{"compound": "Ta₄CuGe", "space_group": "I422", "method": "r2SCAN", "volume [Å³/atom]": 16.3}
{"compound": "Sr₂AcNpN₄", "space_group": "P2/m", "method": "r2SCAN", "volume [Å³/atom]": 18.1}
{"compound": "Mg₆AuIn", "space_group": "P4/mmm", "method": "r2SCAN", "volume [Å³/atom]": 20.5}
{"compound": "FeCoGeSi", "space_group": "P2₁", "method": "r2SCAN", "volume [Å³/atom]": 11.5}
{"compound": "Ca₂MgRh₂In₃", "space_group": "Cm", "method": "r2SCAN", "volume [Å³/atom]": 22.2}
{"compound": "ScRhIrSn", "space_group": "I-4m2", "method": "r2SCAN", "volume [Å³/atom]": 16.5}
{"compound": "La₂YHfP₄", "space_group": "P2/m", "method": "r2SCAN", "volume [Å³/atom]": 23.6}
{"compound": "Rb₆AlSb₃", "space_group": "P2₁/m", "method": "r2SCAN+rVV10", "volume [Å³/atom]": 39.7, "experiment": "volume 40.44 Å³/atom (diffraction)"}